Calculated properties

[DFT-r2SCAN] HfNiBe (Cmcm): average volume per atom = 12.9 Å^3/atom
[DFT-HSE06] PON (I-4m2): theoretical minimum direct energy gap = 6.79 eV
[an optimally tuned hybrid] Na3VO4 (Pmn21): theoretical electronic band gap = 7.27 eV
[r2SCAN+U] SrCoTeO6 (P312): formation energy = -1.71 eV/atom
[r2SCAN+U] MgFeGe2O6 (C2/c): average volume per atom = 11.2 Å^3/atom
[DFT-r2SCAN] rock-salt CsF (Fm-3m): formation energy = -2.86 eV/atom; vs experiment: formation enthalpy = -553.4 kJ/mol, or -2.868 eV/atom (298.15 K, evaluated thermochemical data)
[r2SCAN+U] Co2F7 (P-1) (remark: the magnetic order is undecided): magnetic moment = 0.11 Bohr magnetons per atom
[DFT-HSE06] YAg2BiSe4 (R-3m): theoretical electronic band gap = 1.10 eV
[r2SCAN+rVV10] RbAuTiTe3 (P21/m): magnetic moment = 0.00 Bohr magnetons per atom
[DFT-PBE] LuNi4P2 (P42/mnm): average volume per atom = 12.7 Å^3/atom
[r2SCAN+U] CaLaV2O6 (P21): magnetic moment = 0.00 Bohr magnetons per atom
[DFT-PBE] LiCa2Si3 (Fmmm): theoretical electronic band gap = 0.00 eV